rock-salt silver(I) bromide was studied in HSEsol, where its bulk elastic modulus equals 49 GPa. Experimentally, it has a bulk modulus of 40.5 GPa (300 K).

Ga4SnSe7 (space group Pc) was studied in optB88-vdW, where its atomic volume equals 27 Å³ per atom. In experiments on it, the volume is 26.25 Å³/atom (293 K, diffraction).

Within HSE06+D3, C40 vanadium disilicide (space group P6422) is found to have a length of lattice vector a of 4.439 Å and a lattice constant c of 6.226 Å. When it is measured, a = 4.562, c = 6.359 Å (hexagonal, CrSi2 type).

thulium orthoferrite (space group Pnma) was studied in DFT (PBEsol), where its formation enthalpy equals -2.5 eV atom⁻¹.

cementite-type Pd3Si was studied in PET-OMATPES (a learned potential that was trained on r2SCAN), at its own relaxed structure and not DFT's, where its atomic volume equals 15 Å³ per atom.

Within RPA, otavite (cadmium carbonate) (with r2SCAN cell and atomic positions) is found to have a formation enthalpy of -1.5 eV atom⁻¹. As measured, it has a formation enthalpy of -750.6 kJ/mol, or -1.556 eV/atom.

Ru2VGe (space group Fm-3m) was studied in revPBE+D3, where its atomic volume equals 13 Å³ per atom.

chalcopyrite copper indium diselenide (space group I-42d) was studied in DFT (r2SCAN), where its length of lattice vector a equals 5.807 Å and its lattice constant c equals 11.667 Å. As measured, it has a = 5.789, c = 11.612 Å (chalcopyrite, 298 K).

C15 NbCo2 (space group Fd-3m) was studied in RPBE, where its net magnetization equals 0.2 Bohr magnetons per atom.

chalcopyrite ZnGeP2 (space group I-42d) was studied in PBE0, where its formation enthalpy equals -0.3 eV atom⁻¹. Measurements on it find a formation enthalpy of -96.7 kJ/mol.

Within rev-vdW-DF2, HfB2O5 (space group P21/c) is found to have a bulk elastic modulus of 230 GPa. As measured, it has a bulk modulus of 223 GPa (single crystal, synchrotron single-crystal X-ray diffraction in a diamond anvil cell).

Within PET-OMATPES (a learned potential that was trained on r2SCAN), at its own relaxed structure and not DFT's, MnP-type nickel monosilicide (space group Pnma) is found to have a formation enthalpy of -0.5 eV atom⁻¹. Measurements on it find a formation enthalpy of -89.6 kJ/mol (298 K).